Calculated properties

| Compound | Symmetry | System | Method | Remark | Result | lab value |
|---|---|---|---|---|---|---|
| AlN | - | - | PBEsol | - | theoretical density 3.253 g/cm^3; mean nearest-neighbor separation 1.891 Å; a-axis lattice constant 3.114 Å; unit-cell parameter c 4.984 Å; minimum distance from Al to any other atom 1.891 Å | density = 3.26 g/cm³ (point group 6mm), a = 3.111 Å (wurtzite) |
| cubic GaPb3 | #225 | - | PBE | - | theoretical density 9.726 g/cm^3; mean nearest-neighbor separation 3.372 Å; a-axis lattice constant 7.787 Å; average Ga-site bond length (8 nearest neighbors) 3.372 Å | - |
| rock salt CdSe | - | - | PBEsol | - | theoretical density 7.159 g/cm^3; mean nearest-neighbor separation 2.810 Å; a-axis lattice constant 5.621 Å; average Cd-site bond length (6 nearest neighbors) 2.810 Å | CdSe (cadmoselite, wurtzite type, P63mc): density = 5.66 g/cm³ (X-ray density) |
| tetragonal MoVN2 | #123 | - | PBEsol | - | theoretical density 7.878 g/cm^3; mean nearest-neighbor separation 2.090 Å; a-axis lattice constant 2.970 Å; unit-cell parameter c 4.180 Å; average Mo-site bond length (6 nearest neighbors) 2.097 Å | - |
| orthorhombic IrPdSi2 | #31 | - | PBE | - | theoretical density 9.992 g/cm^3; mean nearest-neighbor separation 2.412 Å; a-axis lattice constant 3.527 Å; b-axis lattice constant 5.480 Å; unit-cell parameter c 6.101 Å; average Pd-site bond length (10 nearest neighbors) 2.666 Å | - |
| InGaAsSb | Pmm2 | - | PBEsol | - | theoretical density 5.572 g/cm^3; mean nearest-neighbor separation 2.582 Å; a-axis lattice constant 4.286 Å; b-axis lattice constant 4.324 Å; unit-cell parameter c 6.130 Å; average Ga-site bond length (4 nearest neighbors) 2.580 Å | - |
| Pr2AuO4 | I4/mmm | - | PBEsol | - | theoretical density 9.153 g/cm^3; mean nearest-neighbor separation 2.224 Å; a-axis lattice constant 4.106 Å; unit-cell parameter c 11.68 Å; average Pr-site bond length (4 nearest neighbors) 2.352 Å | - |
| trigonal VPt2Se6 | #164 | - | PBE+D3(BJ) | - | theoretical density 8.426 g/cm^3; mean nearest-neighbor separation 2.518 Å; a-axis lattice constant 3.680 Å; unit-cell parameter c 15.37 Å; average V-site bond length (6 nearest neighbors) 2.546 Å | - |
| cubic TlCaLaMoO6 | #216 | - | PBE | - | theoretical density 6.604 g/cm^3; mean nearest-neighbor separation 2.159 Å; a-axis lattice constant 8.333 Å; average Ca-site bond length (6 nearest neighbors) 2.247 Å | - |
| tetragonal CaSrSn2O6 | #123 | - | PBEsol | - | theoretical density 5.791 g/cm^3; mean nearest-neighbor separation 2.184 Å; a-axis lattice constant 4.044 Å; unit-cell parameter c 8.086 Å; average Ca-site bond length (12 nearest neighbors) 2.843 Å | - |
| TiSiO4 | Cmmm | - | PBEsol | - | theoretical density 4.220 g/cm^3; mean nearest-neighbor separation 1.831 Å; a-axis lattice constant 6.252 Å; b-axis lattice constant 6.307 Å; unit-cell parameter c 2.793 Å; average Ti-site bond length (6 nearest neighbors) 1.942 Å | - |
| monoclinic NaMg4LaAs4 | #10 | - | PBEsol | - | theoretical density 3.922 g/cm^3; mean nearest-neighbor separation 2.722 Å; a-axis lattice constant 7.143 Å; b-axis lattice constant 4.383 Å; unit-cell parameter c 7.558 Å; conventional unit-cell parameter β 90.43 ° | - |
| orthorhombic Ag2InAlSe4 | #40 | - | PBEsol | - | theoretical density 5.428 g/cm^3; mean nearest-neighbor separation 2.461 Å; a-axis lattice constant 8.476 Å; b-axis lattice constant 8.439 Å; unit-cell parameter c 11.52 Å | - |
| cubic Mn3Ga | #225 | - | PBEsol | not the ground state | theoretical density 8.635 g/cm^3; mean nearest-neighbor separation 2.447 Å; a-axis lattice constant 5.651 Å; average Mn-site bond length (8 nearest neighbors) 2.447 Å | Mn3Ga (D0_3, Fm-3m): a = 5.91 Å (cubic, out-of-plane parameter, film on V (001)); Mn3Ga (tetragonal, I4/mmm): density = 7184 kg/m³ (300 K, from X-ray cell) |
| HfNbN2 | Pmma | - | PBE | - | theoretical density 11.04 g/cm^3; mean nearest-neighbor separation 2.243 Å | - |
| trigonal BeZnS2 | #156 | - | PBEsol | - | theoretical density 3.446 g/cm^3; mean nearest-neighbor separation 2.156 Å; a-axis lattice constant 3.596 Å; unit-cell parameter c 5.959 Å; average S-site bond length (4 nearest neighbors) 2.216 Å | - |
| monoclinic KBiSn2O6 | #12 | - | PBE | - | theoretical density 5.188 g/cm^3; mean nearest-neighbor separation 2.106 Å; a-axis lattice constant 11.83 Å; b-axis lattice constant 5.720 Å; unit-cell parameter c 5.975 Å; conventional unit-cell parameter β 113.0 ° | - |
| cubic Ca3Pb | #221 | (110) biaxial strain, ε = +2% | r2SCAN | - | theoretical density 4.086 g/cm^3; mean nearest-neighbor separation 3.551 Å; d_min(Ca–first shell) 3.551 Å; first-shell Ca bond distance (max.) 3.640 Å; perpendicular strain ε⊥ along the (110) normal -0.487 % | - |
| CuTe2Cl | P21/c | - | PBE+D3(BJ) | - | theoretical density 5.659 g/cm^3; mean nearest-neighbor separation 2.440 Å; a-axis lattice constant 8.202 Å; b-axis lattice constant 4.794 Å; unit-cell parameter c 11.98 Å; conventional unit-cell parameter β 118.1 ° | a = 8.207, b = 4.935, c = 15.279 Å (X-ray diffraction, on the paper's own axes) |
| bcc Cr | - | - | PBEsol | - | theoretical density 7.763 g/cm^3; mean nearest-neighbor separation 2.436 Å; a-axis lattice constant 2.812 Å; average Cr-site bond length (8 nearest neighbors) 2.436 Å | density = 7.1 g/cm³ (bcc, 293 K), a = 2.885 Å (bcc, 293 K) |
| trigonal HfGe2SiO8 | #143 | - | PBEsol | - | theoretical density 3.445 g/cm^3; mean nearest-neighbor separation 1.705 Å; a-axis lattice constant 5.315 Å; unit-cell parameter c 9.454 Å; average Hf-site bond length (4 nearest neighbors) 1.929 Å | - |
| orthorhombic Pb4FeTaO8 | #65 | - | PBEsol | - | theoretical density 9.892 g/cm^3; mean nearest-neighbor separation 2.130 Å; a-axis lattice constant 5.578 Å; b-axis lattice constant 12.87 Å; unit-cell parameter c 5.581 Å; average Pb-site bond length (9 nearest neighbors) 2.742 Å | - |
| orthorhombic NiCu2Al5 | #25 | - | PBEsol | - | theoretical density 4.857 g/cm^3; mean nearest-neighbor separation 2.521 Å; a-axis lattice constant 2.817 Å; b-axis lattice constant 3.643 Å; unit-cell parameter c 10.68 Å; average Cu-site bond length (12 nearest neighbors) 2.674 Å | - |
| Hf4Se3S5 | P3m1 | - | PBE+D3(BJ) | - | theoretical density 6.807 g/cm^3; mean nearest-neighbor separation 2.571 Å; a-axis lattice constant 7.293 Å; unit-cell parameter c 5.886 Å | - |
| hexagonal WO2 | #194 | - | PBE+D3(BJ) | - | theoretical density 10.29 g/cm^3; mean nearest-neighbor separation 2.051 Å; a-axis lattice constant 2.831 Å; unit-cell parameter c 10.04 Å; average O-site bond length (3 nearest neighbors) 2.051 Å | WO2 (MoO2 type, monoclinic, P21/c): density = 10.82 g/cm³ (X-ray) |
| trigonal TiO2 | #154 | - | r2SCAN | - | theoretical density 2.235 g/cm^3; mean nearest-neighbor separation 1.812 Å; a-axis lattice constant 5.720 Å; unit-cell parameter c 6.284 Å; minimum distance from Ti to any other atom 1.812 Å | TiO2 (rutile, P42/mnm): density = 4.25 g/cm³ |
| hexagonal Cs5NaSe3 | #189 | - | r2SCAN | - | theoretical density 3.700 g/cm^3; mean nearest-neighbor separation 3.264 Å; a-axis lattice constant 9.634 Å; unit-cell parameter c 5.160 Å; first-shell ⟨d⟩ at the Cs site 3.708 Å | - |
| Al4Ta3C6 | R-3m | - | PBEsol | - | theoretical density 8.319 g/cm^3; mean nearest-neighbor separation 2.057 Å; a-axis lattice constant 3.239 Å; unit-cell parameter c 47.64 Å; average Ta-site bond length (6 nearest neighbors) 2.261 Å | - |
| tetragonal WHfS4 | #82 | - | PBE | - | theoretical density 5.127 g/cm^3; mean nearest-neighbor separation 2.295 Å; a-axis lattice constant 5.537 Å; unit-cell parameter c 10.37 Å; average Hf-site bond length (4 nearest neighbors) 2.425 Å | - |
| LuFe2O4 | R-3m | spins alternating (10-10) planes | PBEsol | - | theoretical density 7.067 g/cm^3; mean nearest-neighbor separation 1.978 Å | - |
| trigonal Ag2ZnIn2S5 | #156 | - | PBE+D3(BJ) | - | theoretical density 4.592 g/cm^3; mean nearest-neighbor separation 2.415 Å; a-axis lattice constant 3.959 Å; first-shell ⟨d⟩ at the Zn site 2.346 Å | - |
| rhombohedral Zr2RuNb2N5 | #160 | - | PBEsol | - | theoretical density 8.316 g/cm^3; mean nearest-neighbor separation 2.183 Å; a-axis lattice constant 3.180 Å; unit-cell parameter c 36.88 Å; average Ru-site bond length (6 nearest neighbors) 2.131 Å | - |